Computed values

| Formula | Symmetry | Theory | Result | measured |
|---|---|---|---|---|
| Ga4SnSb2Te | I-42m | Boltzmann equation in r²SCAN+rVV10 | share of the lattice thermal conductivity that is tunnelling between modes at 300 K by the Boltzmann equation in r2SCAN 1.08 %; ratio of the best direction's lattice thermal conductivity to the worst's at 300 K by the Boltzmann equation in r2SCAN 1.10; lattice thermal conductivity in its worst direction at 300 K by the Boltzmann equation in r2SCAN 13.46 W/(m K); mean width of the phonons, as a share of their frequency, at 300 K by the Boltzmann equation in r2SCAN 0.75 %; mean lattice thermal conductivity at 300 K by the Boltzmann equation in r2SCAN 14.34 W/(m K) | - |
| 1T-SnSe<sub>2</sub> | - | Boltzmann equation in r²SCAN+rVV10 | share of the lattice thermal conductivity that is tunnelling between modes at 300 K by the Boltzmann equation in r2SCAN 1.07 %; ratio of the best direction's lattice thermal conductivity to the worst's at 300 K by the Boltzmann equation in r2SCAN 6.48; lattice thermal conductivity in its worst direction at 300 K by the Boltzmann equation in r2SCAN 1.49 W/(m K); mean width of the phonons, as a share of their frequency, at 300 K by the Boltzmann equation in r2SCAN 1.54 %; mean lattice thermal conductivity at 300 K by the Boltzmann equation in r2SCAN 6.95 W/(m K) | thermal conductivity 6.9 W/(m K) (single crystal, in the basal plane, 300 K, laser flash) |
| Cu2 Mg1 Si1 Te4 | #121 | Boltzmann equation in r²SCAN | share of the lattice thermal conductivity that is tunnelling between modes at 300 K by the Boltzmann equation in r2SCAN 1.11 %; ratio of the best direction's lattice thermal conductivity to the worst's at 300 K by the Boltzmann equation in r2SCAN 1.27; lattice thermal conductivity in its worst direction at 300 K by the Boltzmann equation in r2SCAN 5.23 W/(m K); mean width of the phonons, as a share of their frequency, in r2SCAN at 300 K 1.2 %; mean lattice thermal conductivity at 300 K by the Boltzmann equation in r2SCAN 6.15 W/(m K) | - |
| ZnCN2 | I-42d | Boltzmann equation in r²SCAN | share of the lattice thermal conductivity that is tunnelling between modes at 300 K by the Boltzmann equation in r2SCAN 7.37 %; ratio of the best direction's lattice thermal conductivity to the worst's at 300 K by the Boltzmann equation in r2SCAN 1.20; lattice thermal conductivity in its worst direction at 300 K by the Boltzmann equation in r2SCAN 5.95 W/(m K); mean width of the phonons, as a share of their frequency, at 300 K by the Boltzmann equation in r2SCAN 2.37 %; mean lattice thermal conductivity in r2SCAN at 300 K 6.3 W/(m K) | - |